First-principles data

| formula | space group | functional | result | experimental value |
|---|---|---|---|---|
| Ba1 F12 P2 | P-1, triclinic | DD-r2SCANH with spin-orbit coupling | calculated bandgap energy 14.63 eV | - |
| Br6 Cs2 Mo1 Na1 | Fm-3m, cubic | r2SCAN+rVV10 | volume per atom 32.4 Å³/atom | - |
| C1 O3 Ra1 | P6_3mc, hexagonal | r2SCAN, harmonic | lowest zone-center optical phonon frequency from r2SCAN (imaginary modes shown as negative) 68 cm-1; highest Γ-point phonon frequency without LO-TO splitting (r2SCAN) 1437 cm-1; r2SCAN minimum phonon frequency ω_min over cell-doubling modes (< 0 if imaginary) 46 cm-1; r2SCAN most negative phonon frequency (0 if no imaginary modes) 0 cm-1; highest r2SCAN phonon frequency 1530 cm-1; centre of gravity of the r²SCAN vibrational density of states 496 cm-1 | - |
| CsLiMn2As2 | P4/nmm | r2SCAN+rVV10 | volume per atom 22.8 Å³/atom | - |
| orthorhombic Cu3AsS4 | - | HSEsol | volume per atom 17.8 Å³/atom | volume = 18.37 Å³/atom (diffraction) |
| Cu1 Fe2 Li1 S4 | Pc, monoclinic | r²SCAN | volume per atom 18.9 Å³/atom | - |
| As2 Hg1 Li4 Se8 | P-4, tetragonal | r²SCAN | calculated bandgap energy 1.57 eV | - |
| Ba2MgF6 | I4/mmm | r²SCAN | ion-clamped dielectric constant (r²SCAN) 2.40 | - |
| Br1 Cl1 F2 Pb2 | P2_1/m, monoclinic | r²SCAN | shear elastic modulus 19 GPa; Young's modulus 50 GPa | - |
| K2 O5 Si2 | R3, rhombohedral | r²SCAN | total magnetic moment per atom 0.00 μ_B/atom | - |
| SmMn2SiC | Cmcm | GGA-PBE | formation energy -0.45 eV atom⁻¹ | - |
| La5Pb3N | I4/mcm | GGA-PBE | total magnetic moment per atom 0.00 μ_B/atom | - |